DFT results

Ru2TiTa (P4/mmm, tetragonal), ε_biax = -1.5% in the (100) plane
functional: MACE-MPA-0 (machine-learned potential)
E(ε) − E(0): 5.443 meV/atom
⟨σ_∥⟩ (tension positive): -3.658 GPa

ordered Ge1.5Si1.5N4 (P31c, trigonal), ε_biax = +1% in the (0001) plane
functional: DFT-r2SCAN
a-axis length: 8.037 Å
unit-cell parameter c: 5.753 Å
ρ: 4.274 g/cm3
mean NN distance: 1.768 Å
minimum distance from N to its nearest neighbors: 1.740 Å
longest N–neighbour distance in the first coordination sphere: 1.875 Å

Hg3SeTe2 (P3m1, trigonal), -1.2% uniaxial strain parallel to [0001]
functional: optB88-vdW
theoretical E_gap: 0.0 eV

SnZn2Hg (F-43m, cubic)
functional: DFT-PBE
formation energy: 0.2 eV per atom

SnVSe4 (P2/m, monoclinic)
functional: rev-vdW-DF2
remark: doubtful: it includes the strain energy of another functional's geometry
formation energy: -0.5 eV per atom

ZnHgCdS3 (P3m1, trigonal)
functional: DFT-PBE
hole eff. mass (directional harmonic avg.): 0.194 m0
G_H: 19.52 GPa
E_VRH: 52.46 GPa
C11: 83.99 GPa
C12: 41.12 GPa

InBSeF4 (F-43m, cubic)
functional: SevenNet-l3i5 (machine-learned potential)
formation energy: -1.9 eV per atom

Al3NiCuIr (P4mm, tetragonal)
functional: PET-OMat-S (machine-learned potential)
volume per atom: 13 A^3/atom

TiSiO4 (Cmmm)
functional: DFT-PBEsol
volume per atom: 9 A^3/atom

anatase (titanium(IV) oxide), ε_biax = -2% in the (100) plane
functional: SevenNet-l3i5 (machine-learned potential)
volume per atom: 11 A^3/atom
measured: unstrained TiO2 (I41/amd): volume = 11.36 Å³/atom (diffraction)

ordered In0.5Ga0.5P (P3m1, trigonal), ε_biax = +1.6% in the (0001) plane
functional: MACE-MPA-0 (machine-learned potential)
volume per atom: 24 A^3/atom

LiSbO2 (Pmma)
functional: PET-OMAD-S+D3(BJ) (machine-learned potential)
remark: doubtful: it relaxed to a cell whose proportions differ from the given one's by over 8%
volume per atom: 12 A^3/atom

Co2SnO4 (Imma), on the lattice of Co2RuO4
functional: DFT-PBE
remark: doubtful
DOS within ~0.4 eV of E_F: 0.513 states/eV per atom
spin polarization around the Fermi energy: -44.92 %

PbTe (lead monotelluride) (P63/mmc, hexagonal)
functional: PET-OMAD-S (machine-learned potential)
volume per atom: 41 A^3/atom
measured: PbTe (Fm-3m): volume = 33.60 Å³/atom (diffraction)

Ni3Co (I4/mmm, tetragonal)
functional: WC
DOS within ~0.2 eV of E_F: 1.284 states/eV per atom
avg. Fermi velocity v_F: 2.595 10⁵ m/s
spin polarization around the Fermi energy: -75.05 %
largest on-site spin moment: 1.675 Bohr magnetons
measured: Ni3Co (Fm-3m): ordered moment = 1.9 μB (for Co, neutron diffraction)

SnCoLa2O6 (P4/mmm, tetragonal), under 6 GPa pressure
functional: vdW-DF-C09
remark: doubtful
largest on-site spin moment: 0.494 Bohr magnetons

brownmillerite barium indium oxide, uniaxially strained by +2% along [100], zero transverse strain
functional: HSE06@PBE
theoretical E_g^dir: 2.183 eV
measured: Ba2In2O5 (Ima2): optical gap = 2.94 eV (at an unstated temperature, by diffuse reflectance spectroscopy, on a polycrystal)

BiRuSc2O6 (R3, rhombohedral), +1.5% biaxial strain parallel to (0001), zero out-of-plane strain
functional: MACE-MPA-0 (machine-learned potential)
E(ε) − E(0): 5.505 meV/atom
⟨σ_∥⟩ (tension positive): 4.416 GPa

GeSi2 (Imma, orthorhombic)
functional: PBE0@PBE
theoretical E_g^dir: 2.178 eV

GeSSe, nanosheet
functional: PBE+SOC
remark: doubtful
WF: 5.8 eV

TaGa3 (I4/mmm), +2% biaxial strain in the (001) plane
functional: DFT-PBEsol
lowest zone-center optical phonon frequency (negative if imaginary): 90.36 cm^-1

GaTlPAs (P3m1, trigonal), +2% uniaxial strain parallel to [0001]
functional: DFT-PBE
remark: doubtful
DOS within ~0.2 eV of E_F: 0.048 states/eV per atom

Ni2CoHf2Si4 (Imm2, orthorhombic)
functional: PET-OMat-S (machine-learned potential)
formation energy: -0.3 eV per atom

NbHf4C5 (R-3m, rhombohedral), cell parameters taken from Ta4NbC5
functional: WC
theoretical E_gap: 0.0 eV

ordered KTa0.5Nb0.5O3 (P4/mmm, tetragonal)
functional: revTPSS
theoretical E_g^dir: 2.006 eV

ordered Hf0.25Zr0.75S2 (P4/mmm, tetragonal), under 5 GPa pressure
functional: PET-OMat-S (machine-learned potential)
volume per atom: 20 A^3/atom

AgPdTiSi (F-43m, cubic)
functional: DFT-PBE
remark: doubtful: it includes the strain energy of another functional's geometry
formation energy: -0.3 eV per atom

PbFCl-type zirconium oxide sulfide, +1.5% biaxial strain parallel to (001), zero out-of-plane strain
functional: HSE06@PBE
theoretical E_g^dir: 2.017 eV

NiH2O2, nanosheet
functional: DFT-HSE06
conduction band minimum below the vacuum level: 1.0 eV

YNbO4 (yttrium orthoniobate) (P21/c, monoclinic)
functional: DFT-r2SCAN
formation energy: -3.4 eV per atom

EuPbTe2 (R-3m), -0.8% uniaxial strain along [0001]
functional: DFT-PBE
volume per atom: 36 A^3/atom

SnC (tin monocarbide) (P63mc, hexagonal), relaxed from P63mc polymorph 2
functional: DFT (LDA)
theoretical E_g^dir: 0.963 eV